Simulation summary

[r²SCAN] monoclinic Ag2CdSiS4 (Pc): computed band gap = 1.87 eV; vs lab value: Ag2CdSiS4 (Pmn21): band gap = 2.56 eV (powder, diffuse reflectance)
[r²SCAN+rVV10, with independent particles] trigonal Ca3Au2Bi (P-3m1): film's extinction coefficient k at 365 nm = 2.02, film's refractive index n at 365 nm = 1.67
[HSE06+D3] CdGa4P4S (R3m): energy of formation = -0.53 eV/atom
[r²SCAN+rVV10] monoclinic gold(III) sulfide (C2), (11-1) face: surface energy = 0.25 J/m2
[an independent-particle absorption spectrum (r²SCAN, shifted to HSE06's gap)] trigonal Mg3Nb6O11 (P-3m1): limiting solar efficiency of a film 50 nm thick = 7.1 %, computed height of the onset of absorption above the band gap = 0.49 eV
[r²SCAN+U] Mg2MnWO6 (R3): shear modulus = 69 GPa, Young's modulus = 178 GPa
[HSE06] orthorhombic TlMoO2(PO4) (Fddd): least vertical distance from the electrons' band to the next, near its edge, in HSE06, up to 5 eV = 0.08 eV
[r²SCAN] YMgCo2Ni2 (Imm2), (001) surface: surface energy = 1.80 J/m2